Compound & Symmetry & Method & Volume [Å3/atom] & measured \\
\hline
wurtzite ZnO & P63mc & DFT (r2SCAN) & 11.9 & volume 11.80 Å³/atom (diffraction) \\